We ran r2SCAN+D3(BJ) on C₁₆H₁₀HgN₄O₂ [P1̄] (P = 2 GPa) and found that its a-axis lattice constant is 4.514 angstrom, its b is 6.918 angstrom, its unit-cell parameter c is 10.67 angstrom, its D_calc is 2.662 g/cc, its average nearest-neighbor distance is 1.195 angstrom and its shortest Hg–X distance (X in the first shell) is 2.044 angstrom. In the lab, C16H10HgN4O2 (P-1) shows a = 4.555, b = 7.537, c = 10.635 Å (single crystal, 85 K, single-crystal X-ray diffraction, on the paper's own axes).